Calculated properties

| formula | space group | case | experiment | method | cell volume per atom [Å^3/atom] |
|---|---|---|---|---|---|
| B2AsSb | R3m | - | - | RPBE | 16.5 |
| alpha-GeTe | - | - | GeTe (Fm-3m): volume 27.16 Å³/atom (diffraction) | DFT-r2SCAN | 27.9 |
| InAlP2 | P-4m2 | -0.8% uniaxial strain along [110] | - | PET-OMat-S (machine-learned potential) | 23.4 |
| β-tin Si | I41/amd | - | Si (Fd-3m): volume 20.02 Å³/atom (diffraction) | MACE-MPA-0 (machine-learned potential) | 15.2 |
| cubic Mg2Sn | - | - | volume 25.73 Å³/atom (diffraction) | SCAN | 25.7 |
| ScCuS2 | P3m1 | - | volume 18.40 Å³/atom (diffraction) | DFT (LDA) | 17.0 |
| rock-salt TiC | Fm-3m | - | volume 10.13 Å³/atom (diffraction) | DFT-PBEsol | 9.9 |
| A15 V3Si | Pm-3n | - | volume 13.15 Å³/atom (diffraction) | DFT-PBE | 13.1 |
| fluorite-type AuAl2 | - | +1.6% biaxial strain in the (110) plane | unstrained AuAl2 (Fm-3m): volume 18.00 Å³/atom (diffraction) | DFT-r2SCAN | 18.4 |
| B2 YZn | Pm-3m | - | volume 22.90 Å³/atom (diffraction) | DFT (LDA) | 20.9 |
| CaPd2Ge2 | I4/mmm | - | - | DFT (LDA) | 17.8 |
| HfWVC3 | P3m1 | - | - | PET-OMAD-S (machine-learned potential) | 10.3 |
| SnCu2Sb | P-6m2 | - | - | PET-OMat-S (machine-learned potential) | 19.5 |
| YRu2Si2 | I4/mmm | - | - | LAK | 16.9 |
| zinc-blende ZnS | F-43m | -1.6% uniaxial strain along [111] | unstrained ZnS (F-43m): volume 19.84 Å³/atom (diffraction) | PBE+D3(BJ) | 19.7 |
| LuAuGe | P63mc | - | volume 19.68 Å³/atom (diffraction) | DFT-r2SCAN | 19.9 |
| LuCu2Si2 | I4/mmm | - | - | DFT-PBEsol | 14.8 |
| wurtzite CdSe | P63mc | at 3 GPa | CdSe (P63mc) at ambient pressure: volume 28.05 Å³/atom (diffraction) | PET-OMAD-S (machine-learned potential) | 26.7 |
| TiSiC2 | R3m | - | - | DFT-PBE | 11.8 |
| B1 CdS | - | - | CdS (F-43m): volume 24.81 Å³/atom (diffraction) | DFT (LDA) | 19.2 |
| rock-salt NaBr | Fm-3m | at 2 GPa | NaBr (Fm-3m) at ambient pressure: volume 26.65 Å³/atom (305 K, diffraction) | DFT (LDA) | 22.9 |
| In2AlP2As | I-4m2 | - | - | PET-OMAD-S (machine-learned potential) | 24.5 |
| In3N2P | P3m1 | - | - | DFT-PBEsol | 18.4 |
| face-centered cubic Ir | - | -3% biaxial strain in the (001) plane | unstrained Ir (Fm-3m): volume 14.15 Å³/atom (diffraction) | GFN1-xTB (tight binding) | 14.7 |
| Ti2NbCN2 | I4/mmm | - | - | DFT-PBEsol | 9.9 |
| SrWSe4 | I41/a | - | - | PET-OMAD-S (machine-learned potential) | 28.6 |
| Nowotny–Juza LiZnAs | - | -2% biaxial strain in the (001) plane | - | DFT (LDA) | 15.9 |
| LaAlGe | I41md | +3.6% biaxial strain in the (001) plane | unstrained LaAlGe (I41md): volume 23.23 Å³/atom (diffraction) | PET-OMAD-S (machine-learned potential) | 24.0 |
| delta-AuSn | - | +0.8% biaxial strain in the (11-20) plane | unstrained AuSn (P63/mmc): volume 22.35 Å³/atom (diffraction) | DFT-r2SCAN | 23.1 |
| Mo | Im-3m | at 5 GPa | Mo (Im-3m) at ambient pressure: volume 15.58 Å³/atom (diffraction) | vdW-DF-C09 | 15.2 |
| GaBAs2 | R3m | - | - | PET-OMat-S (machine-learned potential) | 18.7 |
| Be | P63/mmc | at 3 GPa | Be (P63/mmc) at ambient pressure: volume 8.11 Å³/atom (diffraction) | PET-OMAD-S (machine-learned potential) | 7.6 |